Calculated properties

## Zn2Te3O8 (space group C2/c)
r2SCAN+rVV10 results
mean atomic volume: 14.4 Å³ per atom
measured: volume = 14.82 Å³/atom (diffraction)

## phenacite-type lithium tungsten oxide
HSE06+D3 results
calculated energy band gap: 6.88 eV
measured: optical gap = 3.5 eV (indirect allowed Tauc fit, UV-Vis Kubelka-Munk Tauc plot)

## CuN3 (cuprous azide) (space group I41/a), at the r2SCAN geometry
PBE0 results
calculated direct band gap: 3.04 eV
measured: band gap = 4.17 eV

## L21 Ni2VSn
RPBE results
V spin moment: 1.35 μB